Simulation summary

WMo3Te8 (Pmm2) by r2SCAN+rVV10 (remark: doubtful) => hole eff. mass (directional harmonic avg.) 1.370 m_e
Mn$_{2}$Fe$_{2}$Co$_{10}$NiPd (I4/mmm, no. 139), (001)-plane biaxial strain: -1% by DFT-PBEsol => unit-cell edge length a 4.935 Å, cell length c 14.06 Å, theoretical density 9.466 g/cm^3, average nearest-neighbor distance 2.437 Å, minimum first-shell distance around Mn 2.435 Å, longest Mn–X distance (X = first-shell neighbor) 2.468 Å
WMo2S6 (Cm), -0.75% uniaxial strain along [010] by PBE+D3(BJ) => strain energy E$_{s}$ 0.745 meV atom⁻¹, uniaxial stress (tension positive) -1.727 GPa
Ga$_{2}$AlN$_{3}$ (I$\bar{4}$m2, no. 119) by DFT (r2SCAN) => theoretical density 5.221 g/cm^3, average nearest-neighbor distance 1.919 Å, unit-cell edge length a 3.153 Å, cell length c 13.34 Å, mean distance between the nitrogen site and the 4 closest atoms 1.929 Å
CoPtNi$_{2}$Si$_{4}$ (Pm, no. 6) by DFT (r2SCAN) (remark: doubtful: it includes the strain energy of another functional's geometry) => E$_{form}$ -0.5 eV/atom
HfSiC$_{2}$ (P6$_{3}$mc, no. 186) by DFT-PBE => computed lowest direct bandgap 1.060 eV
Cu$_{2}$InAlO$_{4}$ (P$\bar{3}$m1, no. 164), (0001)-plane biaxial strain: +0.8% by DFT-PBE => m$_{e}$* 0.54 m_e
Bi$_{2}$RuFeO$_{6}$ (C2/m, no. 12), under 1.5 GPa by MACE-MPA-0 (machine-learned potential) => atomic volume 13 Å³ per atom
AuCl (I4/mmm, no. 139) by optB88-vdW => D(E) averaged from about 0.2 eV below to about 0.2 eV above E$_{F}$ 0.355 states/eV per atom, average electron speed at the Fermi level 5.575 10⁵ m/s
TaCrP8 (C2) by DFT-PBE => D(E) averaged from about 0.2 eV below to about 0.2 eV above E$_{F}$ 0.257 states/eV per atom
spinel CdIn$_{2}$O$_{4}$ by DFT-PBEsol => computed band-gap energy 0.8 eV
CsCu$_{2}$Br$_{3}$ (Cmcm, no. 63), under uniaxial strain of -0.5% in the [010] direction by PET-OMAD-S (machine-learned potential) => atomic volume 28 Å³ per atom; vs observed: unstrained CsCu2Br3 (Cmcm): volume = 29.52 Å³/atom (diffraction)
ZnIn (Pmma, no. 51) by DFT-PBE => D(E) averaged from about 0.2 eV below to about 0.2 eV above E$_{F}$ 0.389 states/eV per atom, average electron speed at the Fermi level 11.84 10⁵ m/s
theta-Al$_{2}$O$_{3}$ (C2/m, no. 12) by DFT-PBEsol => mean distance between the Al site and its first-shell neighbors 1.865 Å
kesterite Cu$_{2}$ZnSnS$_{4}$, (001)-plane biaxial strain: -0.8% by DFT-PBEsol => strain energy E$_{s}$ 0.748 meV atom⁻¹, ⟨σ$_{∥}$⟩ (tension positive) -0.696 GPa
LiMg$_{2}$Ga (Fm$\bar{3}$m, no. 225) by DFT-PBE => bulk modulus K 40 GPa
B1 FeO, initial symmetry R$\bar{3}$m by DFT-PBE => E$_{form}$ -0.9 eV/atom; vs observed: formation enthalpy = -272 kJ/mol (wüstite, 298.15 K, actual composition about Fe0.95O)
LiAgF$_{2}$ (R$\bar{3}$m, no. 166), under uniaxial strain of -1% in the [1$\bar{1}$00] direction by PBE+D3(BJ) => m$_{e}$* 1.04 m_e
geikielite (MgTiO$_{3}$) by DFT-PBEsol => E$_{form}$ -3.1 eV/atom; vs observed: formation enthalpy = -1570 kJ/mol (298 K, Kubaschewski's thermochemical tables)
BaAl$_{2}$B$_{2}$O$_{7}$ (R32, no. 155), (0001)-plane biaxial strain: +1.5% by DFT-PBEsol => atomic volume 15 Å³ per atom
VGeO$_{4}$ (Cmmm, no. 65) by PET-OMat-S (machine-learned potential) (remark: without LO-TO splitting) => highest optical phonon frequency at Γ 777 1/cm
FeOCl, 2D sheet by DFT (r2SCAN) (remark: not the ground state; doubtful) => electron affinity 6.4 eV
ZrTa$_{3}$Si$_{4}$ (Pm, no. 6) by PET-MAD-S 1.6 (machine-learned potential) => bulk modulus K 186 GPa
Mo2S3Te (P3m1) by RPBE => computed lowest direct bandgap 0.933 eV